{"formula": "MnFePt3Ni3", "sg": "P-4m2", "xc": "PBEsol", "mean density of states in a window of roughly ±0.2 eV centred on EF [states/eV per atom]": 0.740, "max. atomic spin moment ms [Bohr magnetons]": 3.369}
{"formula": "Mo2Cr2CN3", "sg": "P3m1", "case": "biaxial ε∥ = +1.5%, (10-10) plane", "xc": "r2SCAN", "remark": "doubtful", "mean density of states in a window of roughly ±0.2 eV centred on EF [states/eV per atom]": 0.478}
{"formula": "GaAlNAs", "sg": "Pmm2", "xc": "PW91", "mean density of states in a window of roughly ±0.2 eV centred on EF [states/eV per atom]": 0.121}
{"formula": "AgTlSe2", "sg": "I-4m2", "xc": "PBEsol", "mean density of states in a window of roughly ±0.2 eV centred on EF [states/eV per atom]": 0.560, "Fermi-surface average of vF [10⁵ m/s]": 5.633}
{"formula": "Pb2TiMnO6", "sg": "P4/mmm", "xc": "PBEsol", "mean density of states in a window of roughly ±0.2 eV centred on EF [states/eV per atom]": 0.145, "spin polarization near the Fermi level [%]": 94.72, "max. atomic spin moment ms [Bohr magnetons]": 2.358}
{"formula": "3R-TaS2", "sg": "R3m", "case": "at 0.5 GPa", "xc": "LDA", "mean density of states in a window of roughly ±0.2 eV centred on EF [states/eV per atom]": 0.757, "Fermi-surface average of vF [10⁵ m/s]": 2.843}
{"formula": "NbAg", "sg": "P4/mmm", "case": "biaxial ε∥ = +3%, (001) plane", "xc": "LAK", "mean density of states in a window of roughly ±0.2 eV centred on EF [states/eV per atom]": 0.879, "Fermi-surface average of vF [10⁵ m/s]": 5.403}
{"formula": "InN", "sg": "P-6m2", "case": "started as WC type", "xc": "revPBE", "mean density of states in a window of roughly ±0.2 eV centred on EF [states/eV per atom]": 0.165, "Fermi-surface average of vF [10⁵ m/s]": 3.939}
{"formula": "Ta2NbMoP4", "sg": "P3m1", "case": "biaxial ε∥ = +1.5%, (0001) plane", "xc": "AM05", "mean density of states in a window of roughly ±0.2 eV centred on EF [states/eV per atom]": 0.296, "strain energy [meV per atom]": 5.955, "mean in-plane normal stress in the tension-positive convention [GPa]": 4.345}
{"formula": "ScSbSeTe2", "sg": "Imm2", "case": "at the lattice parameters of AsSbSeTe2", "xc": "PBEsol", "mean density of states in a window of roughly ±0.2 eV centred on EF [states/eV per atom]": 0.600}
{"formula": "Fe2Pt3Ni3", "sg": "Pmmm", "xc": "PBEsol", "mean density of states in a window of roughly ±0.2 eV centred on EF [states/eV per atom]": 0.871, "spin polarization near the Fermi level [%]": -58.45, "max. atomic spin moment ms [Bohr magnetons]": 3.034}
{"formula": "Si2CGe", "sg": "P3m1", "case": "biaxial ε∥ = +1%, (10-10) plane", "xc": "PBE", "mean density of states in a window of roughly ±0.2 eV centred on EF [states/eV per atom]": 0.243, "strain energy [meV per atom]": 1.718, "mean in-plane normal stress in the tension-positive convention [GPa]": 1.964}
{"formula": "RhCo4Ag", "sg": "P-6", "case": "biaxial ε∥ = +1.5%, (10-10) plane", "xc": "RPBE", "mean density of states in a window of roughly ±0.2 eV centred on EF [states/eV per atom]": 0.914, "spin polarization near the Fermi level [%]": -68.90, "max. atomic spin moment ms [Bohr magnetons]": 1.833, "mean in-plane normal stress in the tension-positive convention [GPa]": 3.779}
{"formula": "BaRh2P2", "sg": "I4/mmm", "xc": "PBE", "mean density of states in a window of roughly ±0.2 eV centred on EF [states/eV per atom]": 0.691, "isotropically averaged Drude plasma energy [eV]": 4.159, "unscreened plasma energy in the basal plane [eV]": 4.327, "c-axis unscreened plasma energy [eV]": 3.799, "⟨ρλ⟩ (orientational average) [10⁻¹⁶ Ω m²]": 13.57, "basal-plane ρλ [10⁻¹⁶ Ω m²]": 12.33}
{"formula": "BaPt5", "sg": "P6/mmm", "case": "biaxial ε∥ = +1.5%, (0001) plane", "xc": "r2SCAN", "mean density of states in a window of roughly ±0.2 eV centred on EF [states/eV per atom]": 0.589, "mean in-plane normal stress in the tension-positive convention [GPa]": 2.984}
{"formula": "Fe2CoNi", "sg": "P4/mmm", "case": "biaxial ε∥ = -0.5%, (001) plane", "xc": "PW91", "mean density of states in a window of roughly ±0.2 eV centred on EF [states/eV per atom]": 0.999, "Fermi-surface average of vF [10⁵ m/s]": 3.058, "spin polarization near the Fermi level [%]": -68.37, "max. atomic spin moment ms [Bohr magnetons]": 2.631}
{"formula": "RuNbO4", "sg": "Cmmm", "case": "+2.4% uniaxial strain along [010]", "xc": "TPSS", "mean density of states in a window of roughly ±0.2 eV centred on EF [states/eV per atom]": 0.723}
{"formula": "ZrTaN2", "sg": "P-3m1", "case": "at the lattice parameters of ZrMoN2", "xc": "LAK", "mean density of states in a window of roughly ±0.2 eV centred on EF [states/eV per atom]": 0.364, "Fermi-surface average of vF [10⁵ m/s]": 5.494}
{"formula": "CaF2-type platinum dialuminide", "xc": "LDA", "mean density of states in a window of roughly ±0.2 eV centred on EF [states/eV per atom]": 0.385, "Fermi-surface average of vF [10⁵ m/s]": 10.05}
{"formula": "Zn3TlPAs2", "sg": "P-6m2", "case": "biaxial ε∥ = +0.5%, (0001) plane", "xc": "WC", "mean density of states in a window of roughly ±0.2 eV centred on EF [states/eV per atom]": 0.503}
{"formula": "Ga4NPAs2", "sg": "Pmm2", "xc": "PBEsol+D3", "mean density of states in a window of roughly ±0.2 eV centred on EF [states/eV per atom]": 0.192}
{"formula": "Ag5InSn2", "sg": "Pmm2", "xc": "PBE", "mean density of states in a window of roughly ±0.2 eV centred on EF [states/eV per atom]": 0.289}
{"formula": "MoCu", "sg": "P4/nmm", "xc": "AM05", "mean density of states in a window of roughly ±0.2 eV centred on EF [states/eV per atom]": 0.577, "Fermi-surface average of vF [10⁵ m/s]": 3.981}
{"formula": "HfWO4", "sg": "P4/mmm", "case": "uniaxial [001] strain of +1.5%", "xc": "PBE", "mean density of states in a window of roughly ±0.2 eV centred on EF [states/eV per atom]": 0.784}
{"formula": "AgNiPdSn", "sg": "P3m1", "xc": "revPBE", "remark": "doubtful", "mean density of states in a window of roughly ±0.2 eV centred on EF [states/eV per atom]": 0.683}
{"formula": "Pt2LiAg3H4", "sg": "C2", "xc": "PBEsol", "mean density of states in a window of roughly ±0.2 eV centred on EF [states/eV per atom]": 0.125}
{"formula": "MnPSe3 (manganese phosphorus triselenide)", "sg": "C2/m", "case": "at the lattice parameters of MnPS3", "expt.": "unstrained MnPSe3 (layered rhombohedral, R-3): ordered moment = 4.666 μB (powder, for Mn, 15 K, neutron magnetic PDF)", "xc": "rev-vdW-DF2", "mean density of states in a window of roughly ±0.2 eV centred on EF [states/eV per atom]": 0.543, "spin polarization near the Fermi level [%]": 22.40, "max. atomic spin moment ms [Bohr magnetons]": 3.632}
{"formula": "La3CoBr3", "sg": "Pm-3m", "xc": "AM05", "mean density of states in a window of roughly ±0.2 eV centred on EF [states/eV per atom]": 1.058}
{"formula": "vanadium aluminum carbide MAX phase", "case": "biaxial ε∥ = -2%, (0001) plane", "xc": "PBEsol", "mean density of states in a window of roughly ±0.2 eV centred on EF [states/eV per atom]": 0.532, "strain energy [meV per atom]": 12.32, "mean in-plane normal stress in the tension-positive convention [GPa]": -7.987}
{"formula": "HfTiVN3", "sg": "P3m1", "xc": "r2SCAN", "mean density of states in a window of roughly ±0.2 eV centred on EF [states/eV per atom]": 0.480}
{"formula": "ordered PtGe0.5Si0.5", "sg": "Pmc21", "case": "biaxial ε∥ = +2%, (001) plane", "xc": "PBE", "mean density of states in a window of roughly ±0.2 eV centred on EF [states/eV per atom]": 0.281, "strain energy [meV per atom]": 8.732, "mean in-plane normal stress in the tension-positive convention [GPa]": 4.101}
{"formula": "FeGa2", "sg": "P4/mmm", "case": "at the lattice parameters of FeSi2", "xc": "RPBE", "mean density of states in a window of roughly ±0.2 eV centred on EF [states/eV per atom]": 0.645, "Fermi-surface average of vF [10⁵ m/s]": 3.392, "spin polarization near the Fermi level [%]": -35.61, "max. atomic spin moment ms [Bohr magnetons]": 0.578}